Computed values

With DFT-PBE, we obtain for Nb2VFe9 (P63mc) a magnetic moment of 1.1 μB/atom. With DFT-PBE, we obtain for TiNbO₄ (P4̄m2, tetragonal) (under 2.5 GPa pressure) a magnetic moment of 0.2 μB/atom. Calculations on FeCoB₂ (Amm2, orthorhombic) with MS2 yield a magnetic moment of 0.4 μB/atom. With DFT-PBEsol, we obtain for Cr₂SbTe (P6̄m2, hexagonal) a magnetic moment of 1.5 μB/atom. Calculations on Pd3Fe (C2/m) (on the lattice of Ni3Fe) with DFT-PBEsol yield a magnetic moment of 0.8 μB/atom. In experiments on unstrained Pd3Fe (Pm-3m), the saturation moment per atom is 1.147 μB (experimental moment per unit cell). Calculations on Ba2FeNbO6 (P4/mmm) (at 7.5 GPa) with DFT-PBEsol yield a magnetic moment of 0.3 μB/atom. Calculations on IrCo₂ (Immm, orthorhombic) (+4.5% biaxial strain parallel to (010)) with DFT-PBE yield a magnetic moment of 0.0 μB/atom. With DFT (r2SCAN), we obtain for Sc₂RuFeO₆ (Pmm2, orthorhombic) (remark: doubtful) a magnetic moment of 0.3 μB/atom.